## Fe3SnC in Pm-3m, no. 221, indium atom occupying a tin lattice site, substitution level 1/8
SCAN+rVV10 results
spin polarisation near the Fermi level: -34.74 %
largest spin moment on one atom: 1.906 μB

## YScN2 in Pmmm, no. 47
LDA results
theoretical band gap: 0.00 eV

## Ti2RhPtCu2Al2 in P-4m2, no. 115, neutral copper vacancy (site 1 of 2), supercell of 32 atoms
HSE06 results
density of states within about 0.4 eV of the Fermi level: 0.472 states/eV per atom

## Ca2Ni4AlSi3 in C222, Ge substituting for Si (4-fold site), 1 in 9
PET-OMAD-S (machine-learned potential) results
substitution energy: 0.19 eV

## chalcopyrite silver thioaluminate, rhodium atom occupying an aluminum lattice site, substitution level 1/8
HISS results
remark: doubtful
theoretical widest gap near the Fermi level: 1.456 eV
experiment: undoped AgAlS2 (chalcopyrite, I-42d): band gap = 3.13 eV

## Ba2RuN2 in I4/mmm, no. 139
HSE06 results
theoretical widest gap near the Fermi level: 0.297 eV
theoretical gap between filled and empty levels: 0.297 eV

## Sr3Al2Hf3O12 in R3, no. 146, neutral native oxygen interstitial, 40-atom cell, μi = μi(pure element)
vdW-DF2 results
remark: doubtful: it includes the strain energy of another functional's geometry
defect formation energy: 0.25 eV

## Ca2SnS3O in Pmc2_1, no. 26
HSE06 results
theoretical band gap: 1.45 eV

## caesium iodate(100) slab in Pmn2_1, no. 31, 13.1 Å thick layer
HSE06 results
mean distance to the nearest neighbour: 2.062 Å
distance between the film's outermost nuclei: 12.17 Å
shortest distance between two atoms: 1.785 Å

## GeSi3C3Sn in Pm, Bi substituting for Sn, 1 in 4
GGA-PBEsol results
substitution energy: 1.19 eV

## Ba2MgMoO6 in Fm-3m, no. 225, chlorine atom occupying an oxygen lattice site, substitution level 1/24
B3LYP results
remark: doubtful: the cells may be in different spin or electronic states, so their differences needn't come from the stated change
theoretical widest gap near the Fermi level: 3.124 eV
net spin moment of the cell: 0.250 μB
largest spin moment on one atom: 0.207 μB
experiment: undoped Ba2MgMoO6 (Fm-3m): band gap = 2.7 eV (powder, diffuse reflectance)

## ordered LaSi0.5Ge0.5 in P2_1/m, no. 11
r2SCAN+D3(BJ) results
density of states within about 0.4 eV of the Fermi level: 0.745 states/eV per atom